DFT results

Rb3DyTm2O6 [C2/m] was studied in DFT (r2SCAN), where its volume equals 16.6 Å³/atom.

Ti3RhZn2 [P4mm] was studied in DFT (r2SCAN), where its volume equals 15.2 Å³/atom.

Sc₁₁Mg₉Zn₄ [Cmmm, orthorhombic] was studied in DFT (r2SCAN), where its volume equals 21.8 Å³/atom.

Lu2O2(CO3) [Cmcm] was studied in DFT (r2SCAN), where its volume equals 11.5 Å³/atom.

Within DFT (r2SCAN), Hf₂Ti₃Sn [Fmmm, orthorhombic] is found to have a volume of 19.7 Å³/atom.

Fe3Ni [P4/mmm] was studied in DFT (r2SCAN), where its volume equals 11.6 Å³/atom.

NbHTeSe [R3m, rhombohedral] was studied in r2SCAN+rVV10, where its volume equals 18.7 Å³/atom.

Within DFT (r2SCAN), Ba2CaRe2N6 [C2/m] is found to have a volume of 18.5 Å³/atom.

Ti3BTe [P21/m] was studied in DFT (r2SCAN), where its volume equals 15.3 Å³/atom.

C12H8MnN4S2 [C2/c] was studied in r2SCAN+rVV10, where its volume equals 11.6 Å³/atom.

Within DFT (r2SCAN), SrLa3Zn4 [P4/mmm] is found to have a volume of 27.1 Å³/atom.

Within DFT (r2SCAN), Ca₃ScHf₂As₆ [C2/m, monoclinic] is found to have a volume of 22.9 Å³/atom.

Within DFT (r2SCAN), Ti₂GaC [R3m, rhombohedral] is found to have a volume of 13.6 Å³/atom.

CsBaP₃ [C2/m, monoclinic] was studied in r2SCAN+rVV10, where its volume equals 31.7 Å³/atom.

PdAuSe₂ [R3̄m, rhombohedral] was studied in DFT (r2SCAN), where its volume equals 23.2 Å³/atom.

Rb₂PrHoO₄ [P2/m, monoclinic] was studied in DFT (r2SCAN), where its volume equals 18.1 Å³/atom.

Within DFT (r2SCAN), ScZr₅Al₂ [Pbam, orthorhombic] is found to have a volume of 21.0 Å³/atom.

ThScCBi [P4/nmm, tetragonal] was studied in DFT (r2SCAN), where its volume equals 24.2 Å³/atom.

K₃MnSc₃Se₈ [R3̄m, rhombohedral] was studied in r2SCAN+rVV10, where its volume equals 26.5 Å³/atom.

Within DFT (r2SCAN), YbNi₄P₂ [P4₂/mnm, tetragonal] is found to have a volume of 12.5 Å³/atom. Experimentally, YbNi4P2 (P42/mnm) has a volume of 12.75 Å³/atom (diffraction).

ScPuF₆ [Fm3̄m, cubic] was studied in r2SCAN+U, where its volume equals 20.1 Å³/atom.

Within DFT (r2SCAN), RbCuHgF₆ [Imma, orthorhombic] is found to have a volume of 15.4 Å³/atom.

YAg₂Sn₂ [P4/nmm, tetragonal] was studied in DFT (r2SCAN), where its volume equals 23.6 Å³/atom.

RbCeGaS₄ [P2₁/m, monoclinic] was studied in r2SCAN+rVV10, where its volume equals 25.7 Å³/atom.

Y₂PtCu₃Al₄ [P4̄m2, tetragonal] was studied in DFT (r2SCAN), where its volume equals 17.4 Å³/atom.

CeAg₂Se₃ [P2₁/m, monoclinic] was studied in r2SCAN+rVV10, where its volume equals 23.9 Å³/atom.

CdBiSb [C2/m, monoclinic] was studied in r2SCAN+rVV10, where its volume equals 28.7 Å³/atom.

Within r2SCAN+rVV10, SrSn₂Sb [P4/mmm, tetragonal] is found to have a volume of 28.3 Å³/atom.

TbTe₃ [Cmcm, orthorhombic] was studied in r2SCAN+rVV10, where its volume equals 30.0 Å³/atom.

ordered Sr₀.₅Ca₀.₅Sn₃ [P6̄m2, hexagonal] was studied in DFT (r2SCAN), where its volume equals 28.5 Å³/atom.

Within DFT (r2SCAN), Cr₃NiP₂ [Pmc2₁, orthorhombic] is found to have a volume of 12.3 Å³/atom.

Within r2SCAN+rVV10, Cu₂ZrTe₃ [P2₁/m, monoclinic] is found to have a volume of 25.9 Å³/atom.